Cs2S2 (Immm): calculated and measured properties

### Density
| source | value | notes |
|---|---|---|
| HSE06 | 3.157 g/cm³ | calculated |
| r2SCAN+rVV10 | 3.3 g/cm³ | calculated |
| PBE | 3.11 g/cm³ | calculated |
| r2SCAN | 3.18 g/cm³ | calculated |
| measured | 3.83 g/cm³ | - |

### Volume
| source | value | notes |
|---|---|---|
| the RPA on the volume (on PBEsol's orbitals) | 41.91 Å³/atom | calculated |
| HSE06 | 43.38 Å³/atom | calculated |
| PBE | 44.07 Å³/atom | calculated |
| r2SCAN+rVV10 | 41.47 Å³/atom | calculated |
| r2SCAN | 43.06 Å³/atom | calculated |
| SCAN+rVV10 | 41.7 Å³/atom | calculated |
| PBEsol | 40.78 Å³/atom | calculated |
| PBEsol+D3 | 40.27 Å³/atom | calculated |
| measured | 43.97 Å³/atom | diffraction |